Within PBEsol, Mo2Ag3Co3 (#38) (-3% [010] uniaxial strain) is found to have a V/N of 13.9 A^3/atom.
Within r2SCAN, MgZn2Te3 (P-3m1) is found to have a V/N of 24.5 A^3/atom.
Rb2PbTe2 (#72) was studied in r2SCAN, where its V/N equals 47.2 A^3/atom.
Within PBEsol, MgHf3N4 (#139) is found to have a V/N of 11.1 A^3/atom.
SiSe2 (P21/c) (-3% uniaxial strain along [010]) was studied in MACE-MPA-0 (machine-learned potential), where its V/N equals 28.7 A^3/atom. In the lab, unstrained SiSe2 (Ibam) shows a volume of 28.28 Å³/atom (diffraction).
Ti5Ir (#12) was studied in PBEsol, where its V/N equals 15.7 A^3/atom.
Within PBEsol, PdCo2Sn4 (#12) is found to have a V/N of 18.2 A^3/atom.
Within rVV10, C3H3IN2O3 (#11) (external pressure of 1.5 GPa) is found to have a V/N of 11.6 A^3/atom.
W2O5 (#15) (-2% equibiaxial strain in (001)) was studied in PBEsol, where its V/N equals 11.5 A^3/atom.
Within r2SCAN, Nb4TaC5 (I4/m) is found to have a V/N of 11.2 A^3/atom.
Zn6Si2NF (#225) was studied in r2SCAN, where its V/N equals 14.6 A^3/atom.
Pd3Te8 (#148) (+1.6% [0001] uniaxial strain) was studied in PBEsol, where its V/N equals 24.7 A^3/atom.
Sr8RuIrO12 (R-3) was studied in PBEsol, where its V/N equals 14.5 A^3/atom.
Within BEEF-vdW, CaFeIrGe2 (#119) is found to have a V/N of 17.8 A^3/atom.
CuNb13O33 (#12) (+4.5% equibiaxial strain in (100)) was studied in PBEsol, where its V/N equals 14.9 A^3/atom. Experimentally, unstrained CuNb13O33 (C2/m) has a volume of 14.04 Å³/atom (294 K, diffraction).
TaZnAl2 (#139) was studied in HSE06, where its V/N equals 15.8 A^3/atom.
Zn6S2SeTe3 (#156) was studied in PBEsol, where its V/N equals 23.9 A^3/atom.
Within PBEsol, Ba2AgNiSb2 (#187) is found to have a V/N of 28.9 A^3/atom.
Within rVV10, C10H6Se2 (#2) (external pressure of 1.5 GPa) is found to have a V/N of 10.7 A^3/atom. In experiments on C10H6Se2 (P-1) at ambient pressure, the volume is 12.25 Å³/atom (298 K, diffraction).
Within r2SCAN, LiCoC4O4 (#215) (external pressure of 4 GPa) is found to have a V/N of 15.7 A^3/atom.
Ba2Ni3Sb2O2 (I4/mmm) was studied in PBEsol, where its V/N equals 19.1 A^3/atom.
Within CHGNet 0.3.0 (machine-learned potential), Al3BN4 (#160) is found to have a V/N of 9.4 A^3/atom.
ordered HgS0.5Te0.5 (#160) was studied in optPBE-vdW, where its V/N equals 32.3 A^3/atom.
PuIn3 (#123) was studied in PBEsol (remark: not the ground state), where its V/N equals 24.0 A^3/atom.